{"compound": "rhombohedral Ba2BiO6Ta", "space_group": "R-3", "system": "Li_Ta, sublattice concentration 1/4", "method": "DFT-HSE06", "calculated widest band gap in the vicinity of the Fermi level [eV]": 2.044, "calculated HOMO-LUMO gap [eV]": 0.000, "experiment": "Ba2BiO6Ta (R-3): band gap 3.2 eV (film, 40 nm, optical absorption)"}
{"compound": "tetragonal AlGaTe5", "space_group": "I-4", "method": "PBEsol+D3(BJ)", "longitudinal wave speed cL in a polycrystal [km s⁻¹]": 3.352, "isotropic aggregate VS [km s⁻¹]": 2.014, "Debye temperature derived from elastic moduli [K]": 218.0}
{"compound": "orthorhombic GeN4O2SnTi8", "space_group": "Imm2", "method": "DFT-PBEsol", "density of states within about 0.4 eV of the Fermi energy [states/eV per atom]": 0.502, "arithmetic mean of the Voigt and Reuss shear moduli [GPa]": 108.1, "Young's modulus E in the Hill approximation [GPa]": 274.8, "highest Gamma-point phonon wavenumber of the calculated cell [cm^-1]": 656.9, "ΔH_mix relative to Ti4SnN2O (P-6m2) and Ti4GeN2O (P-6m2) [meV per atom]": 3.794, "isotropic Poisson ratio (VRH)": 0.271}
{"compound": "trigonal C5Si4W", "space_group": "P3m1", "system": "Ge_Si (site 2 of 4), sublattice concentration 1/16", "method": "GFN1-xTB (tight binding)", "density of states within about 0.4 eV of the Fermi energy [states/eV per atom]": 0.158}
{"compound": "orthorhombic LiN4NbSc2", "space_group": "Fmm2", "system": "V_Li (q = 0), supercell size: 32 atoms", "method": "DFT-r2SCAN", "mean outward displacement of first-shell atoms from the defect site [Å]": 0.049, "maximum displacement of a host atom from its unrelaxed position [Å]": 0.066}
{"compound": "Ti2VMo5", "space_group": "I4/mmm", "system": "neutral Ti-on-Mo antisite (next to 8 Mo), 32-atom cell", "method": "DFT-HSE06", "density of states within about 0.4 eV of the Fermi energy [states/eV per atom]": 0.965}
{"compound": "hexagonal H3LaO3", "space_group": "P63/m", "system": "(0001) facet, thickness t = 9.5 Å", "method": "DFT-r2SCAN", "E_vac − E_VBM [eV]": 5.7}
{"compound": "monoclinic Fe8Ga3Ni", "space_group": "C2", "system": "dopants on mutually distant sites", "method": "DFT-PBEsol", "remark": "doubtful: the cells may differ in a second way, such as a distortion that only some of them made, so their differences needn't come from the stated change", "binding energy Eb of the defect pair (negative for attraction) [eV]": -0.045}
{"compound": "orthorhombic As3Ga4Sb", "space_group": "C2221", "method": "DFT-HSE06", "calculated widest band gap in the vicinity of the Fermi level [eV]": 0.864, "calculated HOMO-LUMO gap [eV]": 0.864, "experiment": "GaAs0.75Sb0.25 (alloy, F-43m): band gap 1.08 eV (film, 300 K, photoemission)"}
{"compound": "Pt4Cu2Al9", "space_group": "P-1", "system": "neutral Cu-on-Pt antisite (next to 8 Al, 1 Cu and 2 Pt), 30-atom cell, from the pure elements", "method": "OFR2", "remark": "doubtful: it includes the strain energy of another functional's geometry", "energy of formation [eV]": 2.1}
{"compound": "trigonal MoTa3Zn8", "space_group": "P3m1", "system": "V_Zn (q = 0) (site 2 of 4), 36-atom supercell, referenced to the pure elements", "method": "PET-MAD-S 1.6 (machine-learned potential)", "energy of formation [eV]": 1.8}
{"compound": "tetragonal LaMoO6Ra2", "space_group": "I4/mmm", "method": "OFR2", "density of states within about 0.4 eV of the Fermi energy [states/eV per atom]": 0.412}
{"compound": "tetragonal Ag3AlCa2Ga4", "space_group": "P-4m2", "system": "V_Ca (q = 0), supercell size: 30 atoms", "method": "DFT (LDA)", "density of states within about 0.4 eV of the Fermi energy [states/eV per atom]": 0.452}
{"compound": "Ga2SSeTe", "space_group": "Cm", "system": "(010) surface, 5.8 Å film", "method": "MS1", "E_vac − E_VBM [eV]": 6.0}
{"compound": "tetragonal As2BaMg2", "space_group": "I4/mmm", "system": "V_As (q = 0), supercell size: 45 atoms", "method": "DFT-r2SCAN", "mean outward displacement of first-shell atoms from the defect site [Å]": 0.005, "maximum displacement of a host atom from its unrelaxed position [Å]": 0.160}
{"compound": "trigonal Co7Ni5Pd2", "space_group": "P3m1", "system": "Au_Pd (next to 6 Ni and 6 Pd), x_Au = 25%", "method": "DFT-PBEsol", "density of states within about 0.4 eV of the Fermi energy [states/eV per atom]": 1.210, "spin polarization around the Fermi energy [%]": -60.59, "net magnetic moment of the simulation cell (spin only) [Bohr magnetons]": 30.12, "highest spin moment of any atom [Bohr magnetons]": 1.792}
{"compound": "tetragonal Bi2BrO4Pr", "space_group": "P4/mmm", "method": "DFT-HSE06", "highest spin moment of any atom [Bohr magnetons]": 1.896}
{"compound": "tetragonal Ba2MgSi4Zn3", "space_group": "P-4m2", "system": "In_Zn (4-fold site), sublattice concentration 1/12", "method": "DFT-r2SCAN", "substitution energy [eV]": -0.3}
{"compound": "orthorhombic Cr4N", "space_group": "Fdd2", "system": "(110) facet, thickness t = 9.4 Å", "method": "DFT-PBEsol", "surface energy σ [J/m²]": 3.1}
{"compound": "trigonal IrSiTi", "space_group": "P31m", "system": "V_Si (q = 0) (next to 6 Ir and 3 Ti), 27-atom supercell, referenced to the pure elements", "method": "rev-vdW-DF2", "remark": "doubtful: it includes the strain energy of another functional's geometry", "energy of formation [eV]": 2.1}
{"compound": "cubic Cu4ErPd", "space_group": "F-43m", "system": "Li_Pd, sublattice concentration 1/4", "method": "DFT-r2SCAN", "remark": "doubtful: it includes the strain energy of another functional's geometry", "substitution energy [eV]": -3.3}
{"compound": "trigonal BaIO6Rh", "space_group": "P312", "method": "DFT-PBEsol", "remark": "without LO-TO splitting", "highest-frequency Γ mode without LO–TO splitting [cm^-1]": 648}
{"compound": "orthorhombic Al4Pu", "space_group": "Imma", "method": "r2SCAN+SOC", "remark": "not the ground state", "density of states within about 0.2 eV of the Fermi energy [states/eV per atom]": 0.784, "highest spin moment of any atom [Bohr magnetons]": 4.870, "largest single-atom μ_orb (magnitude) [Bohr magnetons]": 1.430}
{"compound": "tetragonal PtRh2Ru", "space_group": "I-4m2", "system": "(100) facet, thickness t = 3.8 Å", "method": "DFT-HSE06", "calculated E_gap [eV]": 0.0}